First-principles data

Q: What does PBE+D3(BJ) give for a La atom occupying a Ba lattice site in Ba1 S2 Sn1 in P2_1/c (1 in 8)?
A: The calculated widest gap near the Fermi level is 1.444 eV and the calculated gap between filled and empty levels is 0.000 eV.
As measured, undoped Ba1 S2 Sn1 (monoclinic, P21/c) has a band gap of 2.4 eV.

Q: What does DFT (PBE) give for Ga substituting for In in corundum-type In2O3 in R-3c (12.5% Ga)?
A: The calculated widest gap near the Fermi level is 1.010 eV and the calculated gap between filled and empty levels is 1.010 eV.
As measured, undoped In2O3 (corundum type, R-3c) has a band gap of 3.0 eV (approximate).

Q: What does DFT (PBEsol) give for a neutral vacant Sb site in Al3 As2 Sb1 in I-4m2 (30-atom cell)?
A: The calculated widest gap near the Fermi level is 0.600 eV and the calculated gap between filled and empty levels is 0.000 eV.

Q: What does r2SCAN meta-GGA give for a neutral Mn vacancy in K6MnO4 in P63mc (44-atom cell) (remark: doubtful)?
A: The calculated widest gap near the Fermi level is 0.354 eV.

Q: What does HSEsol give for a Si atom occupying a Ga lattice site in Al1 Ga1 In1 P3 in P3m1 (1 in 4) (remark: doubtful)?
A: The calculated widest gap near the Fermi level is 1.126 eV, the net spin moment of the cell is 0.500 μB and the largest spin moment on one atom is 0.020 μB.

Q: What does HSE06 hybrid DFT give for ZrSiO4 in C2?
A: The calculated widest gap near the Fermi level is 5.590 eV and the calculated gap between filled and empty levels is 5.590 eV.
As measured, ZrSiO4 (amorphous) has a band gap of 6.0 eV.

Q: What does PBEsol0 give for ordered Ga0.25Al0.75N in Pmc2_1?
A: The calculated widest gap near the Fermi level is 5.470 eV and the calculated gap between filled and empty levels is 5.470 eV.
In the lab, Ga0.25Al0.75N (alloy, P63mc) shows a band gap of 5.2 eV (film, doped, 295 K, photoluminescence).

Task: estimate the PBE0 result for a N atom occupying an O lattice site in zinc chromite in I4_1/amd (1 in 16) (remark: doubtful).
Answer: calculated widest gap near the Fermi level 2.584 eV

Q: What does r2SCAN meta-GGA give for ScInN2 in P4/mmm?
A: The calculated widest gap near the Fermi level is 1.009 eV and the calculated gap between filled and empty levels is 1.009 eV.

Q: What does HSE06@PBE give for Al5 In1 P6 in P1?
A: The calculated widest gap near the Fermi level is 2.465 eV and the calculated gap between filled and empty levels is 2.465 eV.

Q: What does HSE06@PBE give for a Cd atom occupying a Zn lattice site in sphalerite zinc telluride (1 in 16)?
A: The calculated widest gap near the Fermi level is 2.156 eV and the calculated gap between filled and empty levels is 2.156 eV.
Experimentally, undoped ZnTe (F-43m) has a band gap of 2.26 eV (298 K).

Task: estimate the HSE06 hybrid DFT result for a neutral vacant Se site in ordered Hf0.5Ti0.5S1.5Se0.5 in P3m1 (24-atom cell) (remark: doubtful: the moment doesn't fit the electron count, so bands are partly filled on this k-mesh).
Answer: calculated widest gap near the Fermi level 0.205 eV, calculated gap between filled and empty levels 0.000 eV, net spin moment of the cell 1.5 μB and largest spin moment on one atom 0.246 μB

Q: What does WC give for a Na atom occupying a Ba lattice site in B6 Ba2 Mg1 O12 in R-3 (1 in 4)?
A: The calculated widest gap near the Fermi level is 5.088 eV and the calculated gap between filled and empty levels is 0.000 eV.
Measurements on undoped B6 Ba2 Mg1 O12 (R-3) find an optical gap of 6.97 eV (single crystal, UV transmission cut-off).

Task: estimate the HSE06@PBE result for hafnium germanate in Cmmm.
Answer: calculated widest gap near the Fermi level 3.345 eV and calculated gap between filled and empty levels 3.345 eV

Task: estimate the HSE06@PBE result for neutral W on the Mo site (site 1 of 2) in ordered Mo0.75W0.25S2 in Imm2 (24-atom cell).
Answer: calculated widest gap near the Fermi level 1.393 eV and calculated gap between filled and empty levels 1.393 eV

Task: estimate the HSE06 hybrid DFT result for cadmium diphosphide in Pna2_1 (remark: doubtful: the k-points may have missed a band edge, or a crossing of bands).
Answer: calculated widest gap near the Fermi level 2.291 eV and calculated gap between filled and empty levels 2.291 eV
Experiment gives CdP2 (phase not stated) a band gap of 2.02 eV.

Task: estimate the HSE06 hybrid DFT result for ordered AlP0.2As0.8 in I-4.
Answer: calculated widest gap near the Fermi level 2.139 eV and calculated gap between filled and empty levels 2.139 eV

Task: estimate the DFT-LDA result for an O atom occupying a F lattice site in H4NF phase I (12.5% O).
Answer: calculated widest gap near the Fermi level 4.446 eV and calculated gap between filled and empty levels 0.276 eV

Q: What does DFT-LDA give for ordered In0.5Ga0.375Al0.125N in P3m1?
A: The calculated widest gap near the Fermi level is 0.205 eV and the calculated gap between filled and empty levels is 0.205 eV.

Task: estimate the LAK result for ordered In0.5Al0.5N in I-42d.
Answer: calculated widest gap near the Fermi level 2.196 eV and calculated gap between filled and empty levels 2.196 eV
When In0.5Al0.5N (alloy, wurtzite, P63mc) is measured, the optical gap is 2.56 eV (film, sputtered on sapphire, degenerate n-type 10^20-10^21 cm-3, Burstein-Moss shifted).

Q: What does HSE06 hybrid DFT give for ordered SnS1.25Se0.75 in P1?
A: The calculated widest gap near the Fermi level is 1.382 eV and the calculated gap between filled and empty levels is 1.382 eV.
Measurements on SnS1.25Se0.75 (alloy, P-3m1) find an optical gap of 1.71 eV (300 K, piezoreflectance).

Task: estimate the GFN1-xTB (tight binding) result for a neutral vacant Cu site in ordered CuI0.25Br0.75 in P-43m (32-atom cell).
Answer: calculated widest gap near the Fermi level 2.595 eV and calculated gap between filled and empty levels 0.000 eV

Q: What does PBE0 give for a neutral Cu vacancy in CuAlCl4 in P-42c (24-atom cell)?
A: The calculated widest gap near the Fermi level is 4.681 eV, the calculated gap between filled and empty levels is 0.000 eV, the net spin moment of the cell is 1 μB and the largest spin moment on one atom is 0.347 μB.
Experimentally, undoped CuAlCl4 (P-42c) has an optical gap of 4.3 eV (powder, diffuse reflectance edge).

Q: What does HSE06 hybrid DFT give for neutral Si on the Sn site in ordered Sn0.5Si0.5O2 in Cmmm (24-atom cell)?
A: The calculated widest gap near the Fermi level is 3.987 eV and the calculated gap between filled and empty levels is 3.987 eV.